Simulation summary

1. zinc-blende SnGe: GGA-PBE (remark: without LO-TO splitting) highest optical phonon frequency at Γ 216 cm⁻¹
2. zinc-blende SiGe (space group F-43m): SevenNet-0 (machine-learned potential) (remark: without LO-TO splitting) highest optical phonon frequency at Γ 331 cm⁻¹ [experiment: Si0.5Ge0.5 (diamond-type random alloy, Fd-3m): highest zone-centre phonon 490 cm⁻¹ (film, 300 K, Raman scattering)]
3. GeSi11 (space group Pmm2), +1% uniaxial strain along [010]: GFN1-xTB (tight binding) (remark: without LO-TO splitting) highest optical phonon frequency at Γ 440 cm⁻¹
4. AlBNSb (space group P-6m2), on the lattice of AlBNAs: PBE+D3(BJ) (remark: without LO-TO splitting) highest optical phonon frequency at Γ 1148 cm⁻¹
5. BAlN2 (space group P3m1): GGA-PBEsol (remark: without LO-TO splitting) highest optical phonon frequency at Γ 1020 cm⁻¹
6. chalcopyrite ZnSnAs2, at 1.5 GPa: revPBE (remark: without LO-TO splitting) highest optical phonon frequency at Γ 245 cm⁻¹
7. MgHgSe2 (space group R3m), on the lattice of MgHgS2: GGA-PBEsol (remark: without LO-TO splitting) highest optical phonon frequency at Γ 347 cm⁻¹
8. SnGe2SiO8 (space group Pmmm): SevenNet-l3i5 (machine-learned potential) (remark: without LO-TO splitting) highest optical phonon frequency at Γ 874 cm⁻¹
9. BSbO4 (space group I41/amd): SevenNet-l3i5 (machine-learned potential) (remark: without LO-TO splitting) highest optical phonon frequency at Γ 915 cm⁻¹
10. MnSe (space group P63/mmc), +1.5% biaxial strain in the (10-10) plane, other dimensions held: GGA-PBEsol (remark: without LO-TO splitting) highest optical phonon frequency at Γ 193 cm⁻¹
11. TiCu (space group R-3m): SevenNet-l3i5 (machine-learned potential) (remark: without LO-TO splitting) highest optical phonon frequency at Γ 172 cm⁻¹
12. CaBSiN (space group P4/nmm): PET-OMAD-S (machine-learned potential) (remark: without LO-TO splitting) highest optical phonon frequency at Γ 1199 cm⁻¹
13. wurtzite InSb (space group P63mc), -0.75% uniaxial strain along [1-100]: r2SCAN meta-GGA (remark: without LO-TO splitting) highest optical phonon frequency at Γ 177 cm⁻¹ [experiment: unstrained InSb (zincblende, F-43m): highest zone-centre phonon 179.6 cm⁻¹ (300 K, polarized micro-Raman)]
14. Ni2NH (space group P-4m2): DFT-LDA (remark: without LO-TO splitting) highest optical phonon frequency at Γ 1510 cm⁻¹
15. SiC2 (space group P-3m1), -0.5% biaxial strain in the (0001) plane: non-SCC DFTB (tight binding) (remark: without LO-TO splitting) highest optical phonon frequency at Γ 1168 cm⁻¹
16. 4H-C: GGA-PBEsol (remark: without LO-TO splitting) highest optical phonon frequency at Γ 1316 cm⁻¹ [experiment: C (diamond, Fd-3m): highest zone-centre phonon 1332 cm⁻¹ (single crystal, T2g, Raman)]